Calculated properties

DFT-r2SCAN run on La5Y3S8 (space group R-3m), phosphorus substitutional on sulfur (next to 3 La and 3 Y), dopant: P, 6.25% finished: unit-cell parameter a = 8.106 Å, length of lattice vector c = 20.19 Å, doped-site bond distance d_avg, averaged over the 6 nearest neighbours = 2.855 Å, atomic volume change ΔΩ/Ω_0 = 0.460 %
r²SCAN+D3(BJ) run on La2GeBr2 (space group P-3m1), neutral Br-on-La antisite, 35-atom cell finished: mean outward relaxation of the nearest neighbours around the defect = 0.108 Å, max. displacement of host atoms = 0.199 Å
PET-OMat-S (machine-learned potential) run on UCuAs2 (space group P4/nmm) finished: E_f = -0.48 eV atom⁻¹
DFT-PBEsol run on HfNb2Ga2 (space group P4/mbm) finished: min. optical phonon freq. at Γ (imag. as negative) = 89.96 cm^-1
DFT-PBEsol run on AgCu6In (space group P-6m2) finished: density of states within about 0.4 eV of the Fermi energy = 0.265 states/eV per atom
r²SCAN+rVV10 run on Nb2Ir2GaBi (space group Fdd2), iron substitutional on iridium, 1 of 8 replaced finished: M_tot per cell = 1 μB, maximum local spin moment = 1.573 μB
MS-PBEl run on (110)-oriented SnS surface (space group I4/m), 11.8-Å-thick slab finished: computed E_g (direct) = 1.716 eV; vs measured: bulk SnS (Pnma): smallest direct gap = 1.23 eV (20 K, photoreflectance)
DFT-HSE06 run on PtS2 (space group Fd-3m) (remark: doubtful: it includes the strain energy of another functional's geometry) finished: E_f = -0.46 eV atom⁻¹; vs measured: PtS2 (P-3m1): formation enthalpy = -26.64 kcal/mol (298 K)
DFT-PBEsol run on In4Ga2As3Sb3 (space group P1), neutral indium on the arsenic site (site 3 of 3), 36-atom supercell, referenced to the pure elements (remark: doubtful) finished: formation enthalpy = 1.75 eV
vdW-DF-C09 run on (100)-oriented BaAg2SnS2Se2 surface (space group C2), 8.2-Å-thick slab finished: electron affinity = 4.02 eV
DFT (LDA) run on YAg2Al (space group Fm-3m) finished: density of states within about 0.2 eV of the Fermi energy = 0.379 states/eV per atom, average v_F = 6.676 10⁵ m/s
DFT-HSE06 run on famatinite Cu3SbS4, silicon substitutional on sulfur, 1 of 16 replaced finished: substitution energy = 2.58 eV